Q: What does PBEsol give for Si: the Si(001) surface with 1 F added and 3 Si removed, structure 58c19a?
A: The energy relative to the initial configuration is -0.57 eV.

Task: estimate the r²SCAN result for Gd₂Ni₂Al (#71).
Answer: V/N 19.0 Å³/atom

Q: What does r²SCAN give for La₂MgGa₂O₇ (#113)?
A: The V/N is 14.4 Å³/atom.

Experimentally, TiC (Fm-3m) has a volume of 10.13 Å³/atom (diffraction).
Task: estimate the r²SCAN result for rock-salt TiC (#225).
Answer: V/N 10.1 Å³/atom

Q: What does r²SCAN give for a (213̄0)-oriented Mg₂BeF₆ surface (#162)?
A: The γ_surf is 0.30 J/m^2.

Q: What does r²SCAN give for spinel MgIn2O4 (Fd-3m)?
A: The calculated density is 5.90 g/cm^3, the energy relative to competing phases is 39 meV atom⁻¹ and the cohesive energy is 4.69 eV atom⁻¹.

Q: What does r2SCAN+rVV10 give for AgTaO₃ (#167)?
A: The magnetic moment is 0.00 μB/atom.

Q: What does r2SCAN with spin-orbit coupling give for Ba2TeI3 (P-1)?
A: The VBM spin splitting (r2SCAN) is 0.000 meV, the α_R (VBM, r2SCAN) is 0.00 eV Å, the conduction-band-edge spin splitting calculated with r²SCAN is 0.000 meV, the r2SCAN Rashba coefficient α_R at the CBM is 0.00 eV Å and the valence-band-edge valley splitting calculated with r²SCAN is 0.000 meV.